Calculated properties

r2SCAN meta-GGA gives SrAu10Ge2 [Fmmm, no. 69] a mean interband ε″ (800–2500 nm) of 53. In experiments on In0.25Ga0.75N (alloy, wurtzite, P63mc), the band gap is 2.71 eV (film, spectroscopic ellipsometry). In experiments on InGa3N4 (alloy, P63mc), the band gap is 2.55 eV (film, 105 nm, 295 K, optical transmission). HSE06 hybrid DFT predicts that InGa3N4 [Cm, no. 8] has a computed minimum direct energy gap of 2.18 eV and a bandgap calculated with spin–orbit coupling (SOC) of 2.18 eV. r2SCAN+U gives Ba5Pu2O12 [P-1] an average QTAIM charge of Ba of 1.61 e, an average QTAIM charge of Pu of 2.72 e and an average QTAIM charge of O of -1.12 e. r2SCAN meta-GGA gives CaAl2Si6O16·5H2O [P21, no. 4] an EFG tensor eigenvalue V_zz for Ca of 1.56 ×10²¹ V/m², an EFG asymmetry parameter η at the Ca site of 0.82, a Ca NQCC (absolute value) of 1.54 MHz and a maximum calcium nuclear quadrupole resonance (NQR) frequency of 0.307 MHz. r2SCAN meta-GGA gives Ra2CmOsO6 [Fm-3m] an average QTAIM charge of Ra of 1.62 e, an average Bader charge of Cm of 2.06 e, an average QTAIM charge of Os of 2.31 e and an average QTAIM charge of O of -1.27 e. r2SCAN meta-GGA gives Ag3Te2Se [Immm] a ΔH_f of -0.03 eV atom⁻¹. r2SCAN meta-GGA gives ScPt5Al2 [I4/mmm] an absorption cross section per unit volume of a small sphere in water from 400 to 700 nm of 9.7 μm²/μm³ and an absorption cross section per unit volume of a small sphere in water from 700 to 1350 nm of 4.4 μm²/μm³. r2SCAN meta-GGA predicts that Sc4AgS2 [Cmcm, no. 63] has a K_0 of 90 GPa.